| Compound | Space group | System | observed | Functional | Remark | Result |
|---|---|---|---|---|---|---|
| monoclinic BaPd2SnSb (010) | No. 11 | - | - | r2SCAN | - | vacuum work function 3.8 eV |
| PrFeCo4 | P-6m2 | - | - | r2SCAN | 4f moments left out | magnetic moment 1.5 μ_B/atom |
| tetragonal MnZnGe | No. 129 | - | - | r2SCAN | the magnetic order is undecided | site magnetic moment (max.) 3.34 Bohr magnetons; magnetic polarization J 0.00 T; magnitude of the spin polarisation P at the Fermi energy 0.00 %; energy of the lowest non-ferromagnetic order relative to the ferromagnetic state -2 meV per magnetic atom |
| 1T-NbTe2 | No. 164 | - | - | r²SCAN+D4 | - | shear modulus G 23 GPa; Young's modulus of elasticity 54 GPa |
| trigonal Ga2V4O9 | No. 165 | - | - | a learned potential, on slabs that it relaxed and DFT didn't | - | weighted surface energy ⟨γ⟩ from the Wulff construction (slabs optimised with an ML potential, not with DFT) 1.699 J/m2; area fraction of the dominant facet family in the Wulff shape (MLIP-relaxed slabs, no DFT relaxation) 45 %; flatness of the Wulff construction from slabs optimized with a machine-learned interatomic potential and not with DFT 1.09; elongation of the Wulff construction from slabs optimized with a machine learning interatomic potential but not with DFT 1; sphericity Ψ of the Wulff construction from slabs optimized with a machine-learned interatomic potential and not with DFT 0.95 |
| orthorhombic NaCdBi (201) | No. 62 | - | - | r²SCAN+rVV10 | - | vacuum work function 3.5 eV |
| trigonal Cr2Mn3Ga | No. 164 | - | - | r2SCAN | - | theoretical band gap Eg 0.0 eV |
| BaSi6N8 | Imm2 | - | - | r2SCAN | - | magnetic moment 0.0 μ_B/atom |
| W2CuAl5 | P4/mmm | - | - | r²SCAN+rVV10 | - | bulk modulus B0 171 GPa |
| tetragonal LaScIr | No. 129 | - | - | r²SCAN+rVV10 | - | bulk modulus B0 88 GPa |
| orthorhombic Ir3Ge4 | No. 62 | - | - | r2SCAN | - | bulk modulus B0 182 GPa |
| Mo3B | Cmcm | - | - | r2SCAN | - | elongation of the equilibrium crystal shape 1.02; equilibrium crystal shape (ECS) flatness 1.13; largest {hkl} Wulff area fraction 18 %; Wulff-shape surface energy Σγ_hkl A_hkl/ΣA_hkl 3.09 J/m2; formation energy of a 5-nanometer particle 0.131 eV atom⁻¹; sphericity Ψ of the equilibrium particle shape 0.97 |
| orthorhombic Zn2PN3 | No. 36 | - | band gap = 3.8 eV (powder, 295 K, diffuse reflectance) | HSE06 | - | theoretical band gap Eg 4.2 eV |
| monoclinic MgSiO3 (10-1) | No. 15 | atoms: as cut, against: GaN | - | HSE06, as a correction to r²SCAN | - | HSE06 ionization potential 10.64 eV; electron affinity χ calculated with HSE06 4.52 eV |
| orthorhombic Ti8Rh7Al15 | No. 44 | - | - | r2SCAN | - | volume per atom 15 Å³/atom |
| TiAl3-type TaGa3 (001) | - | - | - | LDA | - | specific surface energy 1.5 J/m2 |
| monoclinic Sc2GeO5 | No. 15 | - | - | r²SCAN+rVV10 | - | magnetic moment 0.0 μ_B/atom |
| monoclinic Ag8Cd16Ga7AsS32 | No. 8 | - | - | r²SCANh | - | theoretical band gap including spin-orbit coupling 1.59 eV; volumetric mass density 4.68 g cm⁻³; decomposition energy (negative if stable) 20 meV/atom |
| rhombohedral Gd7CoSc8O16 | No. 166 | - | - | r2SCAN | - | formation energy -2.9 eV atom⁻¹ |
| BaSm2CoO5 | Immm | - | - | r²SCAN+U | 4f moments left out | site magnetic moment (max.) 2.46 Bohr magnetons; magnetic polarization J 0.00 T; energy of the lowest non-ferromagnetic order relative to the ferromagnetic state -54 meV per magnetic atom |
| Ag2HgSnTe4 | I-42m | - | - | HSE06 | - | theoretical band gap Eg 0.3 eV |
| monoclinic Cu6Sn5 (001) | - | - | - | r2SCAN | - | specific surface energy 0.9 J/m2 |
| Pb3SnTe4 | P4/mmm | - | - | r2SCAN | - | bulk modulus B0 42 GPa |
| triclinic ordered In0.25Ga1.75O3 | No. 2 | - | - | r2SCAN | - | magnetic moment 0.0 μ_B/atom |
| ScTaC2 | R-3m | (10-14) surface | - | r2SCAN | - | vacuum work function 4.2 eV |
| triclinic Ni7MoO16 | No. 2 | - | - | r²SCAN+U+rVV10 | - | magnetic moment 0.0 μ_B/atom |
| BaY2Te4 | Pnma | - | - | r²SCAN+rVV10 | - | theoretical band gap Eg 1.1 eV |
| SmFe2Co2B | Cmm2 | - | SmFe2Co2B (CeCo4B type, P6/mmm): saturation magnetisation = 0.891 T (4.2 K) | r2SCAN | 4f moments left out | site magnetic moment (max.) 2.90 Bohr magnetons; magnetic polarization J 0.00 T; magnitude of the spin polarisation P at the Fermi energy 0.00 %; energy of the lowest non-ferromagnetic order relative to the ferromagnetic state -15 meV per magnetic atom |
| triclinic Ni7PtSi8 (001) | No. 2 | without spin polarization | - | r2SCAN | - | vacuum work function 4.9 eV |
| K2Pd2Sb | R-3m | neutral Sb vacancy | - | r2SCAN | - | change in total supercell magnetisation on introducing a vacancy 0.65 Bohr magnetons |
| orthorhombic K2Mg3SiP4 (001) | No. 72 | - | - | r2SCAN | may be polar | specific surface energy 0.8 J/m2 |
| tetragonal ordered Mg0.75Hg0.25S | No. 121 | - | - | HSE06 | - | theoretical band gap Eg 3.2 eV |